Simulation summary

α-LaS2 (P2_1/c)
functional: rev-vdW-DF2
V/N: 22.8 A^3/atom
expt.: LaS2 (Pnma): volume 22.93 Å³/atom (diffraction)

ZnFe7Si4O16 (Cm)
functional: r2SCAN+U
shear modulus of elasticity: 48 GPa
elastic modulus (E): 128 GPa

Al4BeB2O10 (P2_1/c)
functional: r2SCAN meta-GGA
V/N: 7.8 A^3/atom

In15GaO24 (R-3)
functional: r2SCAN meta-GGA
V/N: 12.9 A^3/atom

Heusler TiCo2Si
functional: r2SCAN meta-GGA
net magnetic moment μ: 0.50 μ_B/atom
expt.: saturation moment per atom 0.49 μB (L2_1 Heusler, 5 K, SQUID magnetometry)

Ir2Co (P6_3/mmc)
functional: DFT-LDA
largest atomic magnetic moment: 1.43 μB
saturation magnetization: 0.00 T
magnitude of the spin polarization at the Fermi level: 0.00 %
E(lowest non-FM order) − E(FM): -36 meV per magnetic atom

Ni2CsSi2 (I4/mmm)
functional: r2SCAN meta-GGA
mass density: 4.58 g/cm^3
E_compound − E_competing phases: 231 meV/atom
cohesive energy per atom: 4.02 eV/atom
DOS at the Fermi level: 0.50 per eV per atom

Mg3K2Cl8 (R-3m)
functional: r2SCAN+rVV10
net magnetic moment μ: 0.00 μ_B/atom

In2ZnS4 (P2_1/m)
functional: r2SCAN+rVV10
bulk modulus: 47 GPa

Ir2TeS3 (Pnma)
functional: r2SCAN+rVV10
shear modulus of elasticity: 64 GPa
elastic modulus (E): 164 GPa

AlGaZnNb(114) surface (I-4m2)
functional: r2SCAN meta-GGA
γ_surf: 1.84 J/m2

ilmenite TiNiO3 (R-3)
functional: r2SCAN meta-GGA
largest atomic magnetic moment: 1.62 μB
saturation magnetization: 0.00 T
E(lowest non-FM order) − E(FM): -5 meV per magnetic atom
expt.: ordered moment 2.25 μB (ilmenite, for Ni), saturation moment per atom 0.446 μB (in a saturating field, 1.5 K, pulsed-field magnetisation)

In3TlP4 (P-43m)
functional: r2SCAN meta-GGA
mass density: 5.33 g/cm^3
E_compound − E_competing phases: 52 meV/atom
cohesive energy per atom: 3.10 eV/atom

Mo4K3O12 (C2/m)
functional: r2SCAN+U
largest atomic magnetic moment: 1.67 μB
saturation magnetization: 0.00 T
E(lowest non-FM order) − E(FM): -5 meV per magnetic atom

Al2Cd2O5 (Cc)
functional: an optimally tuned hybrid (PBE-based, with a spin-orbit correction)
excess of the minimum direct energy gap over Eg as predicted by the optimally tuned hybrid: 0.02 eV

Pt2SbTe3 (R-3)
functional: r2SCAN meta-GGA
mass density: 10.27 g/cm^3
E_compound − E_competing phases: 137 meV/atom
cohesive energy per atom: 3.77 eV/atom
DOS at the Fermi level: 0.48 per eV per atom

InLaTe2(0001) surface (R-3m)
functional: r2SCAN+rVV10
ionization potential (IP): 4.30 eV

Sr2GeSiAs4 (C2/c)
functional: HSE06 hybrid DFT
computed band gap: 1.14 eV

Y5Sn3 (P63/mcm), elements: metals
functional: r2SCAN meta-GGA
remark: another defect is cheaper
energy cost of the most favourable interchange of two atoms of different species: 4.34 eV

Ni4MgO8 (R-3m)
functional: r2SCAN+U+rVV10
hole effective mass in the lightest direction: 1.79 m0
hole effective mass in the heaviest direction: 8.00 m0
absolute VBM offset between spin channels: 0.00 eV
energy separation between the highest and second-highest valence bands at the VBM k-point: 0.43 eV

Be13Ca (Fm-3c)
functional: r2SCAN meta-GGA
E_f: -0.10 eV/atom

La3PbSb4Se4S8 (P1)
functional: r2SCAN+rVV10
mass density: 5.46 g/cm^3
E_compound − E_competing phases: 72 meV/atom
cohesive energy per atom: 4.23 eV/atom
DOS at the Fermi level: 0.23 per eV per atom

PdCs8I6(111) surface (I4/mmm)
functional: r2SCAN+rVV10
ionization potential (IP): 2.72 eV

CaTh2Ge2 (P4/mbm), (100) surface
functional: r2SCAN meta-GGA
γ_surf: 1.05 J/m2

InPt2Pr2 (P4/mbm)
functional: r2SCAN meta-GGA
E_f: -1.09 eV/atom

W2O5 (C2/c)
functional: r2SCAN meta-GGA
E_f: -2.18 eV/atom
expt.: W2O5 (phase not stated): formation enthalpy -337.9 kcal/mol (298 K)

CoNdSi (P4/nmm)
functional: GGA-PBEsol
remark: 4f moments left out; the magnetic order is undecided
net magnetic moment μ: 0.09 μ_B/atom

BiSc3B4O12 (R-3)
functional: r2SCAN meta-GGA
V/N: 10.7 A^3/atom

Ga4SbAsP2 (Pc)
functional: r2SCAN+rVV10
mass density: 4.95 g/cm^3
cohesive energy per atom: 3.52 eV/atom

Ba2CBi (P1)
functional: r2SCAN+rVV10
V/N: 34.4 A^3/atom

Ni2Ga3 (P-3m1)
functional: r2SCAN meta-GGA
V/N: 13.6 A^3/atom
expt.: volume 13.89 Å³/atom (diffraction)

NbLiF6 (R-3)
functional: HSE06 hybrid DFT
computed band gap: 7.61 eV